crystal, symmetry, case, experiment, functional, volume [Å³/atom]
CsPbBr3, R-3c, -3% biaxial strain in the (0001) plane, unstrained CsPbBr3 (Pnma): volume 39.83 Å³/atom (diffraction), LDA, 37
NaS (sodium disulfide), "C2/m, No. 12", -, NaS (R-3m): volume 26.23 Å³/atom (diffraction), vdW-DF-cx, 22
Al4Sb3P, "P-43m, No. 215", -, -, r²SCAN, 27
Mg3Pt2CuGa3, P-62m, -, -, r²SCAN, 16
hcp ruthenium, -, -, volume 13.55 Å³/atom (diffraction), LDA, 13
CuAgHgSnSe2Te2, "C2, No. 5", ε_biax = +1.6% in the (010) plane, -, PBEsol, 29
In5GaAlAsSb6, "Cm, No. 8", -, -, PET-MAD-S 1.6 (machine-learned potential), 32
Sb2Te2O7, "C2/m, No. 12", -, -, r2SCAN+rVV10, 16
Cd2Hg2ZnSe5, R3m, -, -, PET-MAD-S 1.6 (machine-learned potential), 28
In2Se5S, P1, +2% uniaxial strain along [001], -, HSE06+D3(BJ), 27
B2AsP, P-4m2, 1 + 1 superlattice, -, r2SCAN+D3(BJ)-ATM, 13
MoRh6Sn, "P4/mmm, No. 123", -, -, HSE06, 14
Nb4Co, "Fmmm, No. 69", -, -, r²SCAN, 16
Cu2HgSnSSe3, "Cm, No. 8", -, -, r²SCAN, 24
Be2ZnHgS4, P-42m, -0.5% biaxial strain in the (001) plane, -, LDA, 17
GaGeSb, "R-3m, No. 166", -, -, HSE06, 27
Cs2Sb2STe3, "P1, No. 1", -, -, MACE-MPA-0 (machine-learned potential), 47
fcc calcium, -, -, "volume 43.93 Å³/atom (298 K, diffraction)", OFR2, 41
In3Al3P5As, "Cm, No. 8", -, -, r²SCAN, 23
CaGa2, "P63/mmc, No. 194", -, -, PBEsol, 20
IrNiCuAl, "F-43m, No. 216", -, -, MACE-MPA-0 (machine-learned potential), 13
MnP-type PtGe, Pnma, +3% biaxial strain in the (001) plane, unstrained PtGe (Pnma): volume 16.08 Å³/atom (diffraction), HSE12s, 17
In4AuCu, "I422, No. 97", -, -, AM05, 21
Hg2Pb2AsP2Sb, "C2, No. 5", -, -, PET-MAD-S 1.6 (machine-learned potential), 30